Calculated properties

Task: estimate the DD-r2SCANH result for rhombohedral YOBr [R-3m] (keeping the YOCl lattice).
Answer: calculated smallest direct gap 6.400 eV

Task: estimate the PBEsol result for hexagonal close-packed Pd.
Answer: softest optical mode frequency at q = 0 (negative if unstable) 71.51 1/cm

Task: estimate the HSE06 result for Li2AgAsI6 [R-3].
Answer: mean atomic volume 32.1 Å^3/atom

Task: estimate the LDA result for orthorhombic AlAgS2 [Fdd2].
Answer: calculated bandgap energy 2.03 eV
Measurements on AlAgS2 (I-42d) find a band gap of 3.13 eV (single crystal, room-temperature gap).

Task: estimate the r2SCAN result for tetragonal Ru5Co4 [I4/mmm] (+2% strain along the [110] axis, no transverse cell relaxation).
Answer: average nearest-neighbor distance 2.561 Å, d_min(Co–first shell) 2.562 Å and distance from cobalt to the furthest atom in its first coordination sphere 2.613 Å

Q: What does vdW-DF give for Ta2Si [I4/mmm]?
A: The DOS within ~0.2 eV of EF is 0.520 states/eV per atom and the average Fermi velocity is 5.090 10⁵ m/s.

Q: What does PBEsol give for trigonal ZnPb3SeTe3 [P3m1]?
A: The strong-absorption edge at α = 10 × 10⁴ cm⁻¹ is 1.550 eV, the power reflection coefficient at 589 nm is 37.25 %, the refractive index at 589 nm is 3.865, the extinction coefficient κ (λ = 589 nm) is 0.985, the refractive index at 193 nm is 0.922 and the extinction coefficient κ (λ = 193 nm) is 1.858.

Q: What does PBEsol give for monoclinic Pt2Nb2S6TeSe [Cm]?
A: The lattice constant a is 11.34 Å, the cell parameter along the b axis is 7.005 Å, the c is 8.069 Å, the volumetric mass density is 6.876 g/cc, the average nearest-neighbor distance is 2.419 Å and the lattice angle β of the conventional cell is 132.7 °.

Task: estimate the PBEsol result for rhombohedral Al4Ca2SrO9 [R32].
Answer: heat of formation -3.03 eV atom⁻¹

Task: estimate the r2SCAN result for monoclinic CdLi4N2 [C2/m] ((0001) in-plane biaxial strain of -1.2%) (remark: doubtful).
Answer: CBM effective mass 0.59 m_e

Q: What does r2SCAN+D3(BJ) give for CSe2 [P42/mnm] (at 3 GPa)?
A: The mean atomic volume is 24.0 Å^3/atom.

Q: What does OFR2 give for hexagonal GaTa3C2 [P6_3/mmc] (remark: doubtful: it includes the strain energy of another functional's geometry)?
A: The heat of formation is -0.64 eV atom⁻¹.